Calculated properties

According to MACE-MPA-0 (machine-learned potential), YPdAg<sub>4</sub> (F-43m) has a shear modulus (VRH average) of 17.16 GPa, an E<sub>VRH</sub> of 48.50 GPa, an elastic tensor component C<sub>11</sub> of 130.4 GPa, an elastic tensor component C<sub>12</sub> of 73.93 GPa, an elastic tensor component C<sub>44</sub> of 12.15 GPa and a Poisson's ratio from the Hill-averaged bulk and shear moduli of 0.413. At the SevenNet-0 (machine-learned potential) level, KPdO<sub>6</sub>Br (P312) shows a mean atomic volume of 15.7 Å^3/atom. According to PBEsol, CdSnZn<sub>2</sub>Te<sub>4</sub> (I-4) (uniaxially strained by +1.5% along [001], zero transverse strain) (remark: without LO-TO splitting) has a maximum zone-center phonon frequency (no LO-TO splitting) of 173 cm⁻¹. According to SG4, Ta<sub>4</sub>CoSi (I422) (under uniaxial strain of +0.8% in the [110] direction) has a mean atomic volume of 15.6 Å^3/atom. At the SevenNet-0 (machine-learned potential) level, FeIn (P6/mmm) (remark: without LO-TO splitting) shows a maximum zone-center phonon frequency (no LO-TO splitting) of 211 cm⁻¹. At the TASK level, Ba<sub>2</sub>LaNbO<sub>6</sub> (C2/m) (under uniaxial strain of -2% in the [100] direction) shows a computed bandgap energy of 4.23 eV. According to r²SCAN, CuHg<sub>2</sub>InTeS<sub>3</sub> (P1) (remark: doubtful: the gap is so narrow that the bands may be crossed or inverted) has a computed smallest valence-to-conduction band gap at the same k-point of 0.047 eV. According to r²SCAN, Ti<sub>2</sub>Ir (I4/mmm) has a formation energy from the elements of -0.79 eV/atom. At the HLE16 level, SrTiO<sub>3</sub> (strontium titanium trioxide) (P2<sub>1</sub>/m) (uniaxially strained by +3% along [001], zero transverse strain) shows an average high-frequency dielectric constant of 3.197 and a polarization-averaged long-wavelength refractive index of 1.788. As measured, unstrained SrTiO3 (Pm-3m) has a refractive index of 2.2907 (at 1400 nm). As measured, unstrained SrTiO3 (cubic perovskite, Pm-3m) has an electronic permittivity of 5.1 (single crystal, ellipsometry). At the LDA level, AlTiO3 (#148) (remark: doubtful: it includes the strain energy of another functional's geometry) shows a formation energy from the elements of -3.26 eV/atom. At the HSE06 level, Hf<sub>2</sub>CuAl (Pmmm) (remark: doubtful: it includes the strain energy of another functional's geometry) shows a formation energy from the elements of -0.16 eV/atom. At the r²SCAN level, rutile germanium(IV) oxide (under uniaxial strain of -1% in the [001] direction) shows a strain energy of 1.441 meV per atom and a uniaxial tensile stress (negative in compression) of -4.716 GPa.